First-principles data

Within rev-vdW-DF2, MgPbO2 (Amm2) is found to have a heat of formation of -1.74 eV/atom.
PbSnCl4 (P4/nmm) was studied in r2SCAN+rVV10 (remark: doubtful), where its direction-averaged hole mass mh (harmonic mean) equals 1.683 mₑ.
Pd2Ni2AuIn5 (#6) (+2% biaxial strain in the (001) plane, other dimensions held) was studied in PBEsol, where its average distance from each atom to its closest neighbor equals 2.686 angstrom, its shortest Ni–neighbor distance in the first coordination shell equals 2.632 angstrom and its largest Ni–ligand distance in the first coordination shell equals 3.156 angstrom.
Within LDA, a two-dimensional (2D) nanosheet of Sb3InSe2Te4 (+1.5% uniaxial strain in its plane, at right angles to a shortest lattice vector) (remark: doubtful) is found to have a valence band maximum below the vacuum level of 5.24 eV.
MnFe2Pd3 (P4/mmm) was studied in PET-OMat-S (machine-learned potential), where its lowest optical phonon frequency at Γ (imaginary shown as negative) equals 78.66 cm⁻¹.
AlNbC2 (#186) (on the lattice of GaNbC2) was studied in PBEsol+SOC, where its calculated Eg equals 0.41 eV.
ordered InGa0.5Al0.5Se3 (#187) (at 1.5 GPa) was studied in HSE03 (remark: doubtful: the step to a band edge, which was taken from another method's bands, may not hold here), where its calculated Eg equals 0.00 eV.
CaGa2As2 (R-3m) (+2% uniaxial strain along [11-20]) was studied in r2SCAN (remark: without LO-TO splitting), where its maximum zone-center phonon frequency (no LO-TO splitting) equals 284 cm⁻¹.
AlBN2 (C2/m) was studied in r2SCAN, where its calculated Eg equals 3.39 eV.
MnCo2Pd5 (#6) was studied in PBEsol, where its mean atomic volume equals 13.5 Å³ per atom.
trigonal Te (P3121) (+2% uniaxial strain along [1-100]) was studied in r2SCAN+D4, where its mean atomic volume equals 35.3 Å³ per atom. In experiments on unstrained Te (P3121), the volume is 34.00 Å³/atom (diffraction).
pyrochlore Y2Mn2O7 was studied in r2SCAN, where its maximum spin magnetic moment on a single atom equals 2.890 μB.